formula & symmetry & method & result & expt. \\
\hline
antifluorite dilithium telluride & - & BLYP & lattice constant a 6.608 Å & a = 6.5 Å (fluorite, X-ray diffraction) \\
CoPS₃ (cobalt thiophosphate) & C2/m, monoclinic & optB88-vdW & lattice constant a 5.803 Å; lattice constant b 10.038 Å; lattice constant c 6.445 Å; cell angle β 107.70 degrees & a = 5.901 Å (on the paper's own axes) \\